First-principles data

PtCo2Mn (P4/mmm, No. 123)
functional: HISS
atomic volume: 14 Å³/atom

TaScO4 (I-4m2, No. 119)
functional: DD-PBE0
calculated smallest direct gap: 5.139 eV

Zr2SSeTe2 (P3m1, No. 156)
functional: DFT (LDA)
DOS near EF (about ±0.2 eV): 0.266 states/eV per atom

In3Ge2Bi2 (C2/m)
functional: DFT (LDA)
formation energy from the elements: 0.1 eV/atom

GaInAt6 (C2, No. 5)
functional: r2SCAN+D4
calculated energy band gap: 0.9 eV

PdAl (P213), +2.25% shear strain between [110] and [001]
functional: SCAN
DOS near EF (about ±0.2 eV): 0.251 states/eV per atom

Cd2InTlF4Cl2 (I4mm, No. 107), at 1 GPa
functional: RS-DDH+SOC
calculated smallest direct gap: 4.073 eV

Cd5SeTe4 (R3m, No. 160)
functional: r2SCAN0
calculated energy band gap: 2.1 eV
measured: Cd5SeTe4 (alloy, F-43m): band gap = 1.43 eV (photoluminescence)

Ga2AuCu5 (I4/mmm, No. 139)
functional: DFT-PBEsol
DOS near EF (about ±0.4 eV): 0.307 states/eV per atom
highest Γ-point phonon frequency of the simulation cell: 240.7 1/cm

PtHfSrBaO6 (Cm, No. 8)
functional: DFT-PBEsol
atomic volume: 13 Å³/atom

chalcostibite CuSbS2, under biaxial strain of -1% in the (001) plane
functional: r2SCAN0
calculated smallest direct gap: 2.495 eV
measured: unstrained CuSbS2 (Pnma): smallest direct gap = 1.6 eV (300 K, optical absorption)

In3BSbAs3 (Amm2, No. 38)
functional: DFT-r2SCAN
ρ: 5.644 g/cc
mean nearest-neighbor separation: 2.394 Å
lattice parameter a: 4.159 Å
cell parameter along the b axis: 8.320 Å
unit-cell parameter c: 11.94 Å
average distance from the B site to its 4 nearest neighbors: 2.304 Å